Calculated properties

AlSi3O2N4H [Amm2, no. 38] by r2SCAN → formation energy from the elements -1.64 eV atom⁻¹
Ag2MgSiTe4 [I-4, no. 82] by r2SCAN+rVV10 → formation energy from the elements -0.31 eV atom⁻¹
Zn2TeO5 [Cmcm, no. 63] by r2SCAN → formation energy from the elements -1.34 eV atom⁻¹
Nb4CN2 [Cmmm, no. 65] by r2SCAN → formation energy from the elements -0.98 eV atom⁻¹
BeS [P42/mnm, no. 136] by r2SCAN+rVV10 → formation energy from the elements -1.17 eV atom⁻¹ [measured: BeS (F-43m): formation enthalpy = -233 kJ/mol (298 K, thermochemical tables)]
KSr2Ca2Pt4Zn2P6 [P-3m1, no. 164] by r2SCAN → formation energy from the elements -1.01 eV atom⁻¹
KI [Cmcm, no. 63] by r2SCAN → formation energy from the elements -1.66 eV atom⁻¹ [measured: KI (NaCl type, Fm-3m): formation enthalpy = -327.6 kJ/mol (298 K)]
CuAuBe2 [Fm-3m, no. 225] by r2SCAN → formation energy from the elements -0.13 eV atom⁻¹
CaZr2RuIn2 [P4/mmm, no. 123] by r2SCAN → formation energy from the elements -0.49 eV atom⁻¹
ReRh3Be16Al4 [P-43m, no. 215] by r2SCAN → formation energy from the elements -0.50 eV atom⁻¹
Cs2BiSb [P212121, no. 19] by r2SCAN+rVV10 → formation energy from the elements -0.58 eV atom⁻¹
B2O3 [Aea2, no. 41] by r2SCAN → formation energy from the elements -2.52 eV atom⁻¹ [measured: B2O3 (phase not stated): formation enthalpy = -1273 kJ/mol (298 K)]